When Ti$_3$Mo$_2$Ge$_3$C$_8$ in P3m1 is calculated with PBEsol, the ΔE$_f$ is 0.30 eV per atom.
When V$_4$C in I4$_1$/amd is calculated with SOGGA, the average volume per atom is 11.5 Å^3/atom.
When WPdPt in Cmcm is calculated with r2SCAN, the a-axis length is 2.741 Å, the lattice parameter b is 14.61 Å, the length of lattice vector c is 4.489 Å, the density is 17.93 g/cm^3, the mean NN distance is 2.735 Å and the minimum distance from W to its nearest neighbors is 2.740 Å.
When AgHfSb in P4/nmm is calculated with PET-OMat-S (machine-learned potential) (remark: doubtful: it relaxed to a cell whose proportions differ from the given one's by over 8%), the shear modulus (VRH average) is 19.46 GPa, the VRH-averaged elastic modulus E is 53.36 GPa, the second-order elastic constant C$_{11}$ is 88.01 GPa, the second-order elastic constant C$_{12}$ is 49.48 GPa, the second-order elastic constant C$_{13}$ is 56.00 GPa and the second-order elastic constant C$_{33}$ is 137.0 GPa.
When Ba3TiSn2O9 in P-3m1 is calculated with HSE06+BSE, the E$_b$ (lowest direct exciton) is 0.605 eV and the refractive index at 589 nm including excitonic effects is 2.261.
When LaBiScAlO6 in R3 is calculated with TPSS (remark: doubtful: it includes the strain energy of another functional's geometry), the ΔE$_f$ is -2.90 eV per atom.
We ran r2SCAN on CdS in P63mc and found that its average volume per atom is 25.4 Å^3/atom. Experimentally, CdS (F-43m) has a volume of 24.81 Å³/atom (diffraction).
When Ba2HgO3 in R-3m is calculated with MACE-MPA-0 (machine-learned potential), the compression modulus is 57 GPa.